DFT results

CaIrO3-type magnesium metagermanate; HISS+SOC; calculated Eg 5.97 eV; vs measured: MgGeO3 (Pbca): optical gap = 5.68 eV (polycrystal, 295 K, diffuse reflectance)